Calculated properties

With r2SCAN+rVV10, we obtain for Co3Ni [Pm-3m] a volume of 10.6 Å³ per atom.
With r2SCAN, we obtain for rock-salt CaS [Fm-3m] a volume of 23.1 Å³ per atom. As measured, CaS (Fm-3m) has a volume of 23.03 Å³/atom (diffraction).
With r2SCAN+U+rVV10, we obtain for BaCu4VO(PO4)4 [P4212] a volume of 12.0 Å³ per atom. As measured, it has a volume of 12.12 Å³/atom (diffraction).
Calculations on the yttrium aluminum nitride YAl3N4 [P-43m, no. 215] with r2SCAN yield a volume of 12.2 Å³ per atom.
Calculations on dititanium nitride (Ti2N) [P-31m, no. 162] with r2SCAN yield a volume of 12.2 Å³ per atom. In experiments on Ti2N (I41/amd), the volume is 12.58 Å³/atom (diffraction).
With r2SCAN, we obtain for CaNiBN [P4/nmm, no. 129] a volume of 11.7 Å³ per atom.
With r2SCAN+rVV10, we obtain for the sodium lithium zinc telluride NaLiZnTe2 [P3m1, no. 156] a volume of 25.7 Å³ per atom.
With r2SCAN, we obtain for As4S [Pmma, no. 51] a volume of 27.3 Å³ per atom.
With r2SCAN+rVV10, we obtain for NaAsTe2 [C2/c, no. 15] a volume of 30.5 Å³ per atom.
Calculations on rock-salt lead polonide with r2SCAN+rVV10 yield a volume of 36.2 Å³ per atom. When it is measured, the volume is 35.77 Å³/atom (diffraction).
With r2SCAN+rVV10, we obtain for CdGaSbS [Pmn21] a volume of 26.6 Å³ per atom.
Calculations on ScGa [Pm-3m] with r2SCAN yield a volume of 18.6 Å³ per atom. In the lab, ScGa (Cmcm) shows a volume of 19.98 Å³/atom (diffraction).
With r2SCAN, we obtain for the calcium bismuth oxide CaBi2O5 [Pbca, no. 61] a volume of 15.4 Å³ per atom.
Calculations on the Mn-Fe-Al compound Mn2FeAl3 [P4/mmm, no. 123] with r2SCAN yield a volume of 13.3 Å³ per atom.
Calculations on BaCu6As2 [P4/mmm] with optB86b-vdW yield a volume of 16.8 Å³ per atom.
Calculations on face-centered cubic gold with revTPSS yield a volume of 17.0 Å³ per atom. Measurements on it find a volume of 16.96 Å³/atom (diffraction).
Calculations on the Mn-Pd compound MnPd5 [Cmmm, no. 65] with r2SCAN yield a volume of 14.9 Å³ per atom.
Calculations on Hf2ZrN4 [I-42d] with r2SCAN yield a volume of 10.9 Å³ per atom.
Calculations on the lithium magnesium aluminum hydride LiMgAlH6 [P63, no. 173] with r2SCAN yield a volume of 10.3 Å³ per atom.
With r2SCAN, we obtain for rock-salt sodium bromide a volume of 26.3 Å³ per atom. In experiments on it, the volume is 26.65 Å³/atom (305 K, diffraction).
With r2SCAN+rVV10, we obtain for AgInTeSe [I212121, no. 24] a volume of 30.4 Å³ per atom.
With r2SCAN, we obtain for W2FeB2 [Immm] a volume of 10.3 Å³ per atom.
With HSE06, we obtain for Ca2PI [R-3m] a volume of 29.9 Å³ per atom. In experiments on it, the volume is 29.75 Å³/atom (diffraction).
With HSE06, we obtain for hexagonal ErGaO3 a volume of 12.0 Å³ per atom.
With r2SCAN+D4, we obtain for C2ONSF [Pca21, no. 29] a volume of 16.0 Å³ per atom. Experiment gives it a volume of 16.83 Å³/atom (diffraction).
Calculations on the Mn-Co-Al compound MnCo2Al4 [R-3m, no. 166] with r2SCAN yield a volume of 13.2 Å³ per atom.
With rev-vdW-DF2, we obtain for the lanthanum gold antimonide LaAuSb2 [P4/nmm, no. 129] a volume of 26.1 Å³ per atom. In the lab, it shows a volume of 25.66 Å³/atom (diffraction).
With r2SCAN, we obtain for the La-Rh-Hg compound LaRhHg [P-62m, no. 189] a volume of 22.9 Å³ per atom.
Calculations on the neptunium niobium oxide NpNbO4 [C2/c, no. 15] with r2SCAN yield a volume of 13.3 Å³ per atom.
Calculations on Tl2HgSiTe4 [I-42m] with r2SCAN+rVV10 yield a volume of 31.4 Å³ per atom.
With r2SCAN+rVV10, we obtain for PS2 [P21, no. 4] a volume of 22.2 Å³ per atom.
Calculations on strontium nitride bromide (Sr2NBr) [R-3m, no. 166] with r2SCAN yield a volume of 24.5 Å³ per atom. As measured, it has a volume of 24.37 Å³/atom (diffraction).